crystal & space group & case & method & remark & result & measured \\
\hline
PtSc6P2Se3 & P-1, triclinic & neutral Pt_P, 36-atom cell & rev-vdW-DF2 & - & DOS within ~0.4 eV of EF 0.521 states/eV per atom & - \\
AuIrHf4 & P4/mmm, tetragonal & - & LDA & doubtful: it includes the strain energy of another functional's geometry & ΔHf -0.56 eV atom⁻¹ & - \\
Al2Hf6N & Fm-3m, cubic & neutral V_N, 36-atom cell, from the pure elements & PBEsol & - & defect formation enthalpy ΔHf 3.35 eV & - \\
vacancy-ordered double perovskite HfRb2Cl6 & - & (111) facet, 17.5 Å film & LDA & - & VBM depth below vacuum 7.09 eV & - \\
TiPtSi & Pnma & - & r2SCAN & - & lattice parameter along the a axis 6.358 angstrom; lattice constant b 3.796 angstrom; unit-cell edge length c 7.347 angstrom & a = 6.335, b = 3.801, c = 7.336 Å (powder XRD, on the paper's own axes) \\
SnAgNi2 & Ama2, orthorhombic & (100) facet, 6.6 Å film & PBEsol & - & DOS within ~0.2 eV of EF 0.717 states/eV per atom & - \\
CrTe2I & C2/m, monoclinic & - & r²SCAN+rVV10 & - & calculated max. energy gap near EF 0.283 eV; calculated highest occupied to lowest unoccupied eigenvalue gap 0.283 eV & - \\
Nb4B2SnS & P-6m2, hexagonal & neutral V_S, 32-atom cell & r2SCAN & - & mean outward relaxation of the nearest neighbours around the defect 0.019 angstrom; maximum atomic displacement in the host lattice 0.040 angstrom & - \\